Simulation summary

According to PET-OMat-S+D3(BJ) (machine-learned potential), rutile TiO2 in P42/mnm has a V/N of 11 A^3/atom. As measured, it has a volume of 10.41 Å³/atom (diffraction).

According to DFT-PBE, InGaO2 in Cmmm has a V/N of 19 A^3/atom.

According to MACE-MPA-0+D3(BJ) (machine-learned potential), alpha-KHF2 in No. 140 (-1.5% uniaxial strain along [110]) has a V/N of 14 A^3/atom. In the lab, unstrained KHF2 (I4/mcm) shows a volume of 13.68 Å³/atom (diffraction).

At the SevenNet-l3i5 (machine-learned potential) level, tetragonal Eu2STe in No. 123 shows a V/N of 31 A^3/atom.

At the MACE-MPA-0 (machine-learned potential) level, TiV2W3N6 in Imm2 (-1.5% uniaxial strain along [001]) shows a V/N of 9 A^3/atom.

At the PET-MAD-S 1.6 (machine-learned potential) level, Ba2ZrTiO6 in P4/mmm shows a V/N of 14 A^3/atom.

At the MS2 level, rock-salt NiO (remark: not the ground state; doubtful) shows a V/N of 9 A^3/atom. In experiments on it, the volume is 9.11 Å³/atom (diffraction).

According to DFT-PBEsol, orthorhombic LiLa4AuO8 in No. 65 has a V/N of 14 A^3/atom. Experimentally, it has a volume of 14.80 Å³/atom (diffraction).

At the PET-OMat-S+D3(BJ) (machine-learned potential) level, cubic AlAs in No. 205 shows a V/N of 21 A^3/atom. Experimentally, AlAs (F-43m) has a volume of 22.67 Å³/atom (diffraction).

According to DFT-PBE, cubic DyPtBi in No. 216 (-1.5% biaxial strain in the (001) plane) has a V/N of 26 A^3/atom.

According to LAK, orthorhombic SnGeSi in No. 44 (+2% uniaxial strain along [100]) has a V/N of 27 A^3/atom.

According to DFT-PBEsol, monoclinic HfGeSi4N8 in No. 6 has a V/N of 12 A^3/atom.

At the DFT-PBEsol level, tetragonal Pb2ZrTaO6 in No. 123 (at 8 GPa) shows a V/N of 13 A^3/atom.

According to MACE-MPA-0 (machine-learned potential), rhombohedral Li4CaMgSn2 in No. 166 has a V/N of 20 A^3/atom.

At the DFT-PBE level, trigonal SrCu2Sb2 in No. 164 shows a V/N of 25 A^3/atom.

At the rSCAN level, ZrN in P63/mmc (+1.5% uniaxial strain along [11-20]) shows a V/N of 12 A^3/atom. In experiments on unstrained ZrN (Fm-3m), the volume is 11.99 Å³/atom (diffraction).

According to DFT-PBEsol, InGaAlSb3 in Cm has a V/N of 31 A^3/atom.

At the DFT-PBE level, tetragonal GeSnZr2O6 in No. 123 (at 4 GPa) shows a V/N of 14 A^3/atom.

At the MACE-MPA-0 (machine-learned potential) level, W3Mo in R-3m (-1% biaxial strain in the (0001) plane) shows a V/N of 16 A^3/atom.

According to PET-OMAD-S (machine-learned potential), rhombohedral SbBN2 in No. 160 (-2.4% biaxial strain in the (0001) plane) has a V/N of 10 A^3/atom.

At the PBE+D3 level, rhombohedral Hg2SSe in No. 160 shows a V/N of 28 A^3/atom.

At the DFT-PBEsol level, rhombohedral CeO in No. 160 (at 6 GPa) (remark: not the ground state) shows a V/N of 19 A^3/atom.

At the DFT (r2SCAN) level, α-V2O5 in Pmmn shows a V/N of 13 A^3/atom. In the lab, it shows a volume of 12.91 Å³/atom (diffraction).

According to WC, NiPb3P4 in I-42m (at 4 GPa) has a V/N of 24 A^3/atom.

At the rev-vdW-DF2 level, SbB2N3 in P-3m1 shows a V/N of 12 A^3/atom.

According to DFT (r2SCAN), monoclinic YScInN3 in No. 12 (at 12 GPa) has a V/N of 12 A^3/atom.

At the GFN1-xTB (tight binding) level, trigonal In3P2As in No. 156 shows a V/N of 27 A^3/atom.

At the CHGNet 0.3.0 (machine-learned potential) level, rhombohedral MgAl2SnO6 in No. 155 (at 4 GPa) shows a V/N of 10 A^3/atom.

According to DFT-PBEsol, TaNbN in P4/nmm (-1.6% uniaxial strain along [110]) has a V/N of 13 A^3/atom.

At the DFT-PBEsol level, calcite-type ZnCO3 (+1.5% uniaxial strain along [1-100]) shows a V/N of 9 A^3/atom. As measured, unstrained ZnCO3 (R-3c) has a volume of 9.39 Å³/atom (diffraction).

According to DFT-PBEsol, LaSi in Cmcm has a V/N of 25 A^3/atom. In experiments on LaSi (Pnma), the volume is 25.16 Å³/atom (diffraction).

According to DFT-PBEsol, monoclinic Cr3MnSe4 in No. 10 (+1.2% uniaxial strain along [100]) has a V/N of 17 A^3/atom.